r²SCAN run on ScTaN2 (space group P6_3/mmc) finished: V/N = 11 A^3/atom
SevenNet-l3i5 (machine-learned potential) run on Ag2PdCd (space group P4/mmm) finished: V/N = 18 A^3/atom
r²SCAN+rVV10 run on CoIrCu4In6 (space group C2/m) finished: V/N = 16 A^3/atom
rigid-ion Morse (force field) run on Li4ZrTiO6 (space group C2) finished: V/N = 9 A^3/atom
vdW-DF-cx run on lanthanum tantalate (space group C2/c) finished: V/N = 14 A^3/atom; vs measured: LaTaO4 (Cmc21): volume 13.72 Å³/atom (diffraction)
HSE06 run on AgCd2AlTe4 (space group I-42m) finished: V/N = 33 A^3/atom
r²SCAN run on Hf2Ti2N (space group Cmmm) finished: V/N = 17 A^3/atom
MACE-MPA-0 (machine-learned potential) run on SrAuZn2Ge (space group Fmm2) finished: V/N = 21 A^3/atom